{"formula": "BaSr", "case": "(10-10) thin film, about 11 Å thick, with Eu for the outermost Ba", "xc": "LDA+U", "DOS near E_F (about ±0.2 eV) [states/eV per atom]": 1.495, "spin polarisation in the vicinity of the Fermi level [%]": 5.82, "largest atomic spin magnetic moment [Bohr magnetons]": 6.832}
{"formula": "Pb2SSnTe2", "sg": "P3m1", "case": "Cl-for-Te substitution (next to 6 Pb), 1 in 8", "xc": "PBEsol", "remark": "doubtful: the moment doesn't fit the electron count, so bands are partly filled on this k-mesh", "total spin magnetic moment of the cell [Bohr magnetons]": 0.529, "largest atomic spin magnetic moment [Bohr magnetons]": 0.024}
{"formula": "B3N6NaSr4", "sg": "Im-3m", "case": "neutral B antisite on the N site, 28-atom cell", "xc": "HSE06", "computed width of the largest electronic gap close to E_F [eV]": 1.740, "computed occupied-unoccupied gap [eV]": 1.740, "total spin magnetic moment of the cell [Bohr magnetons]": 2, "largest atomic spin magnetic moment [Bohr magnetons]": 0.489}
{"formula": "La5Sn2Ge", "sg": "Pbam", "case": "(010) surface, 12.7 Å film", "xc": "r2SCAN", "computed band gap [eV]": 0.00}
{"formula": "Cl4In2RbTl", "sg": "P2/m", "case": "Cs-for-Rb substitution, 1 in 4", "xc": "HSE06", "energy of substitution [eV]": -0.03}
{"formula": "delafossite ScAgO2", "sg": "R-3m", "case": "(11-20) surface, 9.6 Å film", "xc": "HSE06", "computed band gap [eV]": 3.56, "measured": "bulk ScAgO2 (R-3m): optical gap 3.8 eV (powder, diffuse reflectance)"}
{"formula": "Ba2O4V", "sg": "I4/mmm", "xc": "MACE-MPA-0 (machine-learned potential)", "volume [Å³ per atom]": 15.8}
{"formula": "CaIr2Si2Sr", "sg": "P4mm", "case": "Co-for-Ir substitution, 1 in 8", "xc": "r2SCAN+rVV10", "remark": "doubtful: it includes the strain energy of another functional's geometry", "energy of substitution [eV]": 1.12}